Simulation summary

Crystal, Space group, System, Functional, Remark, Result, experiment
tetragonal Co2 Ge2 U1, "I4/mmm, no. 139", +1.6% biaxial strain in the (001) plane, PBEsol+SOC, "doubtful: the cells may be in different spin or electronic states, so their differences needn't come from the stated change", magnetization M 0.5 μ_B/atom, -
Ru2Al3, I4/mmm, -1.5% uniaxial strain along [100], r²SCAN-L, "doubtful: the average over energy may be far from the value at the Fermi level itself, and can even change the other way", D(E) averaged from about 0.2 eV below to about 0.2 eV above E_F 0.260 states/eV per atom, -
tetragonal BAs (boron arsenide), "P4_2/mnm, no. 136", on the lattice of BP, r2SCAN, -, conduction-band effective mass 0.32 m_e, -
tetragonal Fe1 Li2 Ni1, "P4mm, no. 99", -, PBEsol+SOC, -, D(E) averaged from about 0.2 eV below to about 0.2 eV above E_F 0.883 states/eV per atom; maximum site-projected spin moment 2.393 μB; magnitude of the largest atomic orbital magnetic moment 0.075 μB, -
tetragonal ordered RhPdSb0.5As0.5, "P4mm, no. 99", -, r2SCAN, -, V/N 17 A^3/atom, -
tetragonal Fe2 Pt5 Zn1, "I4/mmm, no. 139", spins alternating (100) planes, HSE12, -, calculated band-gap energy 0.0 eV, -
cubic As1 Cl6 Cs1, "F-43m, no. 216", -, WC, -, conduction-band effective mass 0.99 m_e, -
octafluoronaphthalene (C10F8), -, +0.8% uniaxial strain along [010], rev-vdW-DF2, -, hole conductivity effective mass (directional harmonic mean) 7.079 m_e, -
monoclinic ordered In0.5Al0.5Te, "Cm, no. 8", -1.5% uniaxial strain along [100], PBEsol, -, V/N 29 A^3/atom, -
tetragonal N1 O5 V1, "P4/nmm, no. 129", -, DD-RSH-CAM, -, calculated lowest direct bandgap 4.589 eV; median optical excitation energy 8.810 eV, -
orthorhombic K1 Np2 Se6, "Immm, no. 71", -, PBEsol, -, lattice parameter along the a axis 3.992 Å; unit-cell edge length b 5.410 Å; lattice parameter c 21.41 Å; crystallographic density D_x 7.088 g/cc; avg. NN distance r_NN 2.814 Å, "a = 4.038, b = 5.525, c = 21.558 Å (296 K, diffraction, on the paper's own axes)"
rhombohedral Cu1 Ta1, "R-3m, no. 166", -, ADP (force field), doubtful: it relaxed to a cell whose proportions differ from the given one's by over 8%; without LO-TO splitting, maximum zone-center phonon frequency (no LO-TO splitting) 264 cm^-1, -
tetragonal Au1 In1 S2, "P4_2/m, no. 84", -, r2SCAN, -, elastic modulus C33 61.46 GPa; elastic modulus C44 3.79 GPa; Poisson's ratio (Hill) 0.260; polycrystalline longitudinal elastic wave velocity v_l 1.862 km/s; isotropic aggregate V_S 1.061 km/s; θ_D from elastic constants 113.1 K, -
cubic Nb6 Ni1 Pt1, "Pm-3, no. 200", -, HSE06, -, V/N 17 A^3/atom, -
triclinic tetrathiafulvalene (C6H4S4), -, at 0.5 GPa, HSE06+D3(BJ), doubtful, conduction-band effective mass 2.33 m_e, -
RuNiCu, Imm2, -, WC, -, D(E) averaged from about 0.2 eV below to about 0.2 eV above E_F 1.525 states/eV per atom; average Fermi velocity 2.048 10⁵ m/s, -